| formula | symmetry | system | method | remark | result | lab value |
|---|---|---|---|---|---|---|
| Ru₂Rh₃Co₃ | P3m1, #156 | zinc-for-rhodium substitution (ZnRh) (site 1 of 3), doped with 16.7% zinc | PBEsol | - | lattice parameter a 2.633 Å; c 16.60 Å; average bond length at the dopant site (12 nearest neighbors) 2.587 Å; atomic volume change ΔΩ/Ω_0 -0.491 % | - |
| WTeO₆ | R3̄, #148 | (101̄0) surface, 5.9 Å thick | r2SCAN | - | electron affinity (EA) 6.5 eV | - |
| ZrSiC₂ | R3m, #160 | - | LDA | - | computed direct gap E_g,dir 0.962 eV | - |
| Li4NH | I41/a | (110) surface, 5.1 Å film | HSE06@PBE | - | computed E_g 2.6 eV | - |
| D03 Fe₃Ni | - | (110) surface, 7.9 Å thick | PBEsol | - | surface energy 2.5 J m⁻² | - |
| GeSi3O8 | P2/m | - | rigid-ion Morse (force field) | - | bulk modulus K 299 GPa | - |
| Bi₂Sb₂SeSTe₄ | Cm, #8 | isolated sheet, layer count 2 | PBE+D3(BJ) | doubtful | electron affinity (EA) 5.2 eV | - |
| chalcopyrite BeSnP₂ | - | (110) surface, 7.6 Å thick | BLYP | doubtful: it includes the strain energy of another functional's geometry | surface energy 0.7 J m⁻² | - |
| HgZn3S4 | Cm | - | HSE06@PBE | - | computed direct gap E_g,dir 2.297 eV | - |
| LaCu₂In | - | thin (110)-oriented layer, approximately 7 Å thick, with Pd on the outermost In sites | PBEsol | - | D(E) averaged from about 0.2 eV below to about 0.2 eV above E_F 0.468 states/eV per atom | - |
| GaAlN₂ | P3m1, #156 | germanium-for-gallium substitution (GeGa) (site 2 of 3), doped with 11.1% germanium | r2SCAN | - | computed widest band gap in the vicinity of the Fermi level 3.098 eV; computed E_gap (HOMO-LUMO) 0.000 eV | - |
| Al₄P₃As | Amm2, #38 | carbon-for-arsenic substitution (CAs), biaxial ε_∥ = -1.2% on (001), doping level 1/4 | revTPSS | doubtful: it includes the strain energy of another functional's geometry | energy of substitution 1.7 eV | - |
| Ba₃CdFe₂O₆ | C2/m, #12 | - | vdW-DF-cx | doubtful | D(E) averaged from about 0.4 eV below to about 0.4 eV above E_F 0.341 states/eV per atom; spin polarisation in the vicinity of the Fermi level -49.68 % | - |
| ScNbP₂Br₂ | Pm, #6 | isolated sheet, thickness 1 layer | PET-OMAD-S+D3(BJ) (machine-learned potential) | - | cleaving energy 0.6 J m⁻² | - |
| B2 CsI | - | - | r2SCAN | doubtful: it includes the strain energy of another functional's geometry | formation enthalpy -1.9 eV per atom | formation enthalpy = -346.6 kJ/mol (B2, 298.15 K) |
| Ta₃Nb₃As₂P₄ | Cm, #8 | - | WC | doubtful: it includes the strain energy of another functional's geometry | excess enthalpy over a mechanical mixture of Cm Nb₃AsP₂ and Cm Ta₃AsP₂ -1.709 meV per atom | - |
| Co₃Pt | Pm3̄m, #221 | - | MEAM (force field) | - | cell volume per atom 13 Å^3/atom | - |
| NaLaTi₂O₆ | I4̄2m, #121 | (100) surface, 10.9 Å thick | PBE | - | IP 6.3 eV | - |
| BaCu | P6₃/mmc, #194 | - | PET-MAD-S 1.6 (machine-learned potential) | - | formation enthalpy -0.1 eV per atom | - |
| CaMoO4 | I41/a | (001) surface, 8.3 Å film | PBE | - | computed E_g 3.3 eV | bulk CaMoO4 (I41/a): band gap = 3.87 eV (powder, optical band gap) |
| Ta₂Nb₂TeSe₇ | - | isolated sheet | PBEsol | doubtful | work function 4.9 eV | - |
| ZrTi₂N₃ | P3̄m1, #164 | - | PBEsol | - | D(E) averaged from about 0.2 eV below to about 0.2 eV above E_F 0.356 states/eV per atom | - |
| ZrWCS | P6̄m2, #187 | tellurium-for-sulfur substitution (TeS) (next to 6 Zr), 1 of 8 replaced | PBEsol | - | energy of substitution 2.8 eV | - |
| TiMoSi₂ | Pmn2₁, #31 | (100) surface, 4.0 Å thick | PBE | - | work function 4.4 eV | - |